DFT results

| Compound | Symmetry | Case | Theory | Remark | Result | experiment |
|---|---|---|---|---|---|---|
| ordered Cd0.5Mg0.5S0.5Se0.5 | R3m | neutral point defect H_i, cell size N_atoms = 28 | r2SCANh | - | calculated widest DOS gap near the Fermi level EF 2.306 eV; calculated E_gap (HOMO-LUMO) 0.364 eV; cell spin magnetic moment 1 μ_B; largest on-site spin moment 0.095 μ_B | - |
| CaSnF6 | R-3 | - | HSE06@PBE | - | calculated widest DOS gap near the Fermi level EF 7.729 eV; calculated E_gap (HOMO-LUMO) 7.729 eV | - |
| SiGe5N8 | Pm | - | HSE03 | - | calculated widest DOS gap near the Fermi level EF 3.846 eV; calculated E_gap (HOMO-LUMO) 3.846 eV | - |
| GeCSi10 | P1 | neutral point defect Si_i, cell size N_atoms = 48 | PBE0 | - | calculated widest DOS gap near the Fermi level EF 1.656 eV; calculated E_gap (HOMO-LUMO) 1.656 eV | - |
| ordered Ge0.0625Si0.9375 | Amm2 | point defect In_Si (site 4 of 8), 1/30 substitution | DFT (PBE) | - | calculated widest DOS gap near the Fermi level EF 0.245 eV; calculated E_gap (HOMO-LUMO) 0.000 eV | - |
| ordered Ge0.5Si0.5O2 | Pc | - | DFT (LDA) | - | calculated widest DOS gap near the Fermi level EF 4.524 eV; calculated E_gap (HOMO-LUMO) 4.524 eV | - |
| ScAlN2 | R-3m | Ge substituting for Al, 1 in 7 | TPSS | - | calculated widest DOS gap near the Fermi level EF 0.912 eV; calculated E_gap (HOMO-LUMO) 0.000 eV | - |
| Zn2MgO3 | Cmc2_1 | point defect N_O (site 2 of 3), 16.7% N substitution | PBE+D3(BJ) | doubtful: the moment doesn't fit the electron count, so bands are partly filled on this k-mesh | calculated widest DOS gap near the Fermi level EF 0.740 eV; calculated E_gap (HOMO-LUMO) 0.000 eV | Zn2MgO3 (alloy, P63mc): band gap 3.99 eV (film, optical transmission) |